Simulation summary

| formula | symmetry | method | remark | atomic volume [Å^3/atom] | experimental value |
|---|---|---|---|---|---|
| cubic cesium lead chloride | Pm-3m | vdW-DF3-opt2 | - | 35.8 | volume = 35.22 Å³/atom (diffraction) |
| antifluorite sodium oxide | - | vdW-DF2 | - | 14.6 | volume = 14.25 Å³/atom (diffraction) |
| Ag7PbP3S12 | P21/c | vdW-DF2 | it relaxed far from the starting structure | 24.9 | volume = 21.37 Å³/atom (293 K, diffraction) |
| half-Heusler HfPtSn | - | vdW-DF2 | - | 23.3 | volume = 20.94 Å³/atom (diffraction) |
| Mn3B4 | Immm | SCAN | - | 8.1 | volume = 8.24 Å³/atom (diffraction) |
| strontium magnesium fluoride | P21 | PBE+D3 | - | 13.5 | volume = 13.31 Å³/atom (298 K, diffraction) |
| Y2C electride | R-3m | PET-OMATPES (a learned potential that was trained on r2SCAN), at its own relaxed structure and not DFT's | - | 23.2 | volume = 22.71 Å³/atom (diffraction) |
| strontium hydroxide | Pnma | PBE | - | 12.1 | - |
| potassium hydroxide | P21/c | r2SCAN+D3 | - | 13.2 | volume = 14.04 Å³/atom (diffraction) |
| rock-salt holmium nitride | - | HSEsol | - | 13.9 | volume = 14.44 Å³/atom (diffraction) |
| Heusler Ni2TiGa | Fm-3m | r2SCAN | - | 12.5 | volume = 12.71 Å³/atom (diffraction) |
| rutile zinc fluoride | - | r2SCAN, at 300 K with vibrations | - | 11.7 | volume = 11.56 Å³/atom (diffraction) |